MgHgS2 (magnesium mercury sulfide) (P4/mmm), (110) facet, 16.3 Å thick film by DFT-PBEsol -> density of states within about 0.2 eV of the Fermi energy 0.213 states/eV per atom
In2GaSbAs2 (P3m1), neutral Ga(In) defect (site 1 of 4), cell size N_atoms = 48 by DFT-PBE -> average outward displacement of the defect's nearest neighbors -0.127 Å, maximum host-atom displacement 0.150 Å
GaAlO3 (gallium aluminum oxide) (R32), neutral Vac(O) defect (site 2 of 2), cell size N_atoms = 40 by PBEsol+D3(BJ) -> theoretical largest Eg near the Fermi energy 2.435 eV, theoretical E_LUMO − E_HOMO 2.435 eV [experiment: GaAlO3 (alloy, R-3c): band gap = 6.45 eV (film, XPS energy-loss onset)]
In2TeS, sheet by HSEsol -> theoretical bandgap 2.53 eV
Li2CuAlAs2 (lithium copper aluminum arsenide) (R3m), (11-20) facet, 4.1 Å thick film by DFT-PBEsol -> E_surf 0.51 J/m2
Pb3CdTe4 (R-3m), (11-20) surface, 11.2 Å film by DFT-PBE (remark: doubtful: it includes the strain energy of another functional's geometry) -> E_surf 0.28 J/m2
MgCdSn2O6 (R3) by MACE-MPA-0 (machine-learned potential) -> cell volume per atom 12.5 A^3/atom
Ge2SeS (Pmc21) by rev-vdW-DF2 -> E_mix (ref. GeSe and GeS, both Pnma) 6.495 meV atom⁻¹
Nb-Rh-Ga compound Nb2RhGa (Pmmm) by DFT-PBE -> density of states within about 0.2 eV of the Fermi energy 0.594 states/eV per atom
Fe-Co-Ni compound Fe2CoNi (P4/mmm), (110) facet, 4.1 Å thick film by DFT-PBE -> E_surf 1.91 J/m2
RuCoSi2 (ruthenium cobalt silicide) (P21) by DFT-PBE -> density of states within about 0.2 eV of the Fermi energy 0.315 states/eV per atom, spin polarisation near the Fermi level -19.73 %, largest on-site spin moment 0.802 Bohr magnetons
Al, (110)-oriented film, film thickness ~10 Å by LDA (VWN) -> density of states within about 0.2 eV of the Fermi energy 0.517 states/eV per atom